Q: What does PET-OMAD-S (machine-learned potential) give for a Mg-for-In substitution (MgIn) in Y2ScInN4 (C2/m, no. 12) (1 in 4)?
A: The substitution energy is -1.36 eV.

Task: estimate the revPBE+D3(BJ) result for a nanosheet of β-PbO (2 layers).
Answer: electron affinity 2.33 eV

Q: What does PBE give for MgCd2ZnO4 (Amm2, no. 38)?
A: The mean electron effective mass is 0.16 electron masses.

Task: estimate the EAM (force field) result for Fe2PdPt5 (Fmmm).
Answer: bulk modulus 264 GPa

Task: estimate the PBE result for TiSnO4 (Cmmm, no. 65).
Answer: computed band gap 1.65 eV

Task: estimate the PBE result for a nanosheet of WMoS3Se (Cm, no. 8) (1 layer).
Answer: computed smallest direct gap 1.720 eV

Q: What does PBEsol give for S substituting for N in TiNbN2 (I41/amd) (12.5% S)?
A: The density of states within about 0.4 eV of the Fermi level is 0.445 states/eV per atom.

Q: What does revTPSS give for the (010) face of Ga2AlAs3 (Imm2, no. 44) (18.3 Å film)?
A: The electron affinity is 4.18 eV.

Q: What does PET-OMAD-S+D3(BJ) (machine-learned potential) give for BiSbSeTe2 (P2/m)?
A: The volume is 28.9 Å³ per atom.

Task: estimate the PBE+D4 result for the (001) face of anticotunnite Na2S (16.6 Å film).
Answer: electron affinity 2.00 eV

Task: estimate the r²SCAN result for a Ti-for-Mn substitution (TiMn) in MnPtGa (P63/mmc, no. 194) (25% Ti) (remark: doubtful).
Answer: density of states within about 0.4 eV of the Fermi level 0.433 states/eV per atom, spin polarisation near the Fermi level -15.89 %, net spin moment of the cell 10.95 μB and largest spin moment on one atom 3.995 μB

Q: What does PBEsol give for a W-for-Ta substitution (WTa) (site 1 of 2) in LuScTa2O8 (P2, no. 3) (1 in 4)?
A: The lattice constant a is 4.900 Å, the lattice constant b is 5.656 Å, the lattice constant c is 5.124 Å, the mean distance from the doped site to its 6 nearest neighbours is 1.984 Å and the change in volume per atom is -0.646 %.

Q: What does LDA give for a neutral vacancy on the As sublattice (VAs) in Ga4AsP3 (P-43m, no. 215) (32-atom cell)?
A: The computed widest gap near the Fermi level is 0.773 eV and the computed gap between filled and empty levels is 0.000 eV.
In the lab, GaP0.75As0.25 (alloy, F-43m) shows a band gap of 2.12 eV (300 K, indirect, single-crystal epitaxial film, optical measurement).

Task: estimate the PBE result for the (001) face of AlSc2N3 (Immm, no. 71) (9.2 Å film).
Answer: computed band gap 0.92 eV

Task: estimate the PBE0@PBE result for the (101) face of tetragonal TlSe (I4/mcm, no. 140) (8.1 Å film).
Answer: computed smallest direct gap 2.514 eV
In the lab, bulk TlSe (I4/mcm) shows a smallest direct gap of 0.99 eV (in the basal plane, polarised optical measurement).

Q: What does PET-OMat-S+D3(BJ) (machine-learned potential) give for SnPtS2Se2 (C2/m, no. 12) (remark: without LO-TO splitting)?
A: The highest zone-center phonon frequency is 317 cm⁻¹.

Q: What does PBEsol give for a Mg-for-Mn substitution (MgMn) in RbMnSb (P4/nmm, no. 129) (under -1.5% of biaxial strain in the (001) plane (on the ordered crystal's own axes), 1 in 8)?
A: The lattice constant a is 4.497 Å, the lattice constant c is 8.767 Å, the mean distance from the doped site to its 4 nearest neighbours is 2.823 Å and the change in volume per atom is 0.520 %.

Q: What does PET-OMat-S (machine-learned potential) give for a Mo-for-Hf substitution (MoHf) in HfZr2CN2 (I4mm, no. 107) (1 in 5)?
A: The substitution energy is 2.87 eV.

Q: What does PBE give for Na3Cl2Br (P-6m2, no. 187)?
A: The bulk modulus is 22 GPa.

Q: What does PBE give for a neutral Si vacancy (site 2 of 5) in SnSi5C6 (P3m1) (36-atom cell, from the pure elements)?
A: The formation energy is 6.98 eV.

Q: What does PBE0@PBE give for a neutral Se vacancy in β-InSe (P63/mmc) (under +1.5% of biaxial strain in the (0001) plane, 32-atom cell)?
A: The computed widest gap near the Fermi level is 1.308 eV and the computed gap between filled and empty levels is 1.308 eV.
In the lab, undoped InSe (P63/mmc) shows a band gap of 1.27 eV (300 K, optical absorption).

Q: What does PET-OMAD-S+D3(BJ) (machine-learned potential) give for a sheet of SnSSe (C2/m) (3 layers)?
A: The cleavage energy is 0.57 J/m².

Task: estimate the LDA result for the (001) face of rocksalt SnTe (6.3 Å film).
Answer: ionization potential 4.17 eV

Task: estimate the PBE result for the (001) face of MnP-type NiSi (Pnma, no. 62) (11.0 Å film) (remark: doubtful: it includes the strain energy of another functional's geometry).
Answer: surface energy 1.91 J/m²